Computed values

formula, space group, case, theory, average volume per atom [Å^3/atom], measured
orthorhombic CuScSn2O6, Pmm2, -, GGA-PBEsol, 12.2, -
L10 CoPt, -, P = 3 GPa, MEAM (force field), 13.3, CoPt (P4/mmm) at ambient pressure: volume = 13.34 Å³/atom (diffraction)
orthorhombic PtNi2Al3, Fmm2, +2.4% axial strain in the [100] direction, r²SCAN, 13.5, -
tetragonal Mn3PtNi8, P4/mmm, -, GGA-PBE, 11.8, -